{"formula": "Ca2F2O", "sg": "Cmmm, orthorhombic", "case": "under 4.5 GPa", "xc": "r2SCAN meta-GGA", "atomic volume [Å³/atom]": 13}
{"formula": "W3AgS3", "sg": "P63/m", "xc": "DFT-LDA", "atomic volume [Å³/atom]": 17}
{"formula": "MgSb2Si", "sg": "P3m1, trigonal", "xc": "PET-OMat-S (machine-learned potential)", "atomic volume [Å³/atom]": 32}
{"formula": "tungsten zirconium selenide (W3ZrSe8)", "sg": "Pmm2, orthorhombic", "xc": "rev-vdW-DF2", "atomic volume [Å³/atom]": 22}
{"formula": "gallium carbide (Ga4C)", "sg": "P-43m, cubic", "xc": "PET-OMAD-S (machine-learned potential)", "atomic volume [Å³/atom]": 15}
{"formula": "cesium dihydrogen arsenate", "sg": "P2_1/m, monoclinic", "case": "+1% strain applied along the [100] axis", "xc": "DFT (PBE)", "atomic volume [Å³/atom]": 17, "experiment": "unstrained CsH2AsO4 (Fdd2): volume = 15.72 Å³/atom (diffraction)"}
{"formula": "iron rhenium oxide (Fe2ReO6)", "sg": "P4_2/mnm, tetragonal", "xc": "PBE+U", "atomic volume [Å³/atom]": 11}
{"formula": "Ge4Sn3Te7", "sg": "C2/m, monoclinic", "case": "under biaxial strain of +1.5% in the (010) plane", "xc": "PET-MAD-S 1.6 (machine-learned potential)", "atomic volume [Å³/atom]": 30}